{"compound": "MoPtTi2", "space_group": "Fm-3m, cubic", "method": "rev-vdW-DF2", "calculated band gap [eV]": 0.00}
{"compound": "CdCl2", "space_group": "R-3m", "system": "+2% biaxial strain in the (0001) plane", "method": "PBE+D3", "volume [Å³ per atom]": 25.9, "experimental value": "unstrained CdCl2 (R-3m): volume 24.94 Å³/atom (diffraction)"}